Simulation summary

AlVNb2O8 in Cm was studied in HSE06, where its theoretical band gap equals 2.8 eV.
Within r²SCAN+SOC, Cd3Se2Te in #44 is found to have a theoretical band gap of 0.8 eV.
Within optB88-vdW, Ga2InP2Sb in #44 is found to have a theoretical band gap of 0.0 eV.
the AlNiPdHf (11-20) surface in #187 (film 10.4 angstroms in thickness) was studied in HSE06, where its theoretical band gap equals 0.0 eV.
The (100) surface of CoPdSi in P4/nmm (10.5 Å film) was studied in PBEsol+DMFT, where its theoretical band gap equals 0.0 eV.
GaSc3O in #47 was studied in HSE06, where its theoretical band gap equals 0.0 eV.
Within r²SCAN+SOC, the (100) surface of TiRh2Sn in I4/mmm (6.1 Å film) is found to have a theoretical band gap of 0.0 eV.
Ca2RbCl5 in #71 was studied in r²SCAN, where its theoretical band gap equals 5.4 eV.
Within HSE06, the Zn5Au2Co (100) surface in #139 (film 3.9 angstroms in thickness) is found to have a theoretical band gap of 0.0 eV.
Within HSEsol, the (10-10) surface of IrCo2NiGa4 in R-3m (4.7 Å film) is found to have a theoretical band gap of 0.0 eV.
Within r²SCAN+D4, the (100) surface of Al5P2As3 in C2 (17.7 Å film) is found to have a theoretical band gap of 0.6 eV.
the PtRh4Ti5 (101) surface in #123 (film 5.7 angstroms in thickness) was studied in HSE06, where its theoretical band gap equals 0.0 eV.
Within PBEsol, the (11-20) surface of TaWMo2P4 in P3m1 (4.8 Å film) is found to have a theoretical band gap of 0.0 eV.
Within HSE06, the ZnCu2La3 (110) surface in #123 (film 10.3 angstroms in thickness) is found to have a theoretical band gap of 0.0 eV.
Within GW (G0W0@r²SCAN), the ilmenite-type MgGeO3 (10-11) surface in #148 (film 4.1 angstroms in thickness) is found to have a theoretical band gap of 5.8 eV. As measured, bulk MgGeO3 (Pbca) has an optical gap of 5.68 eV (polycrystal, 295 K, diffuse reflectance).
Within HSE06, the (110) surface of Pb2CdSeTe2 in C2/m (8.3 Å film) is found to have a theoretical band gap of 1.8 eV.